Benchmark for C3H5N (Pnma)

### Volume
| source | value | notes |
|---|---|---|
| r2SCAN+rVV10 | 9.13 Å³/atom | calculated |
| measured | 10.02 Å³/atom | 100 K, diffraction |